Ba2HgO3 (#187) was studied in HSE06, where its calculated energy band gap equals 3.19 eV.

Sr2Hf(CN2)4 (#53) was studied in HSE06, where its calculated energy band gap equals 3.99 eV.

Within PBEsol, LuUC2 (#166) is found to have a calculated energy band gap of 0.00 eV.

Within r2SCAN+rVV10, monoclinic potassium hexabromotellurate is found to have a calculated energy band gap of 2.33 eV. As measured, it has an optical gap of 2.17 eV (optical).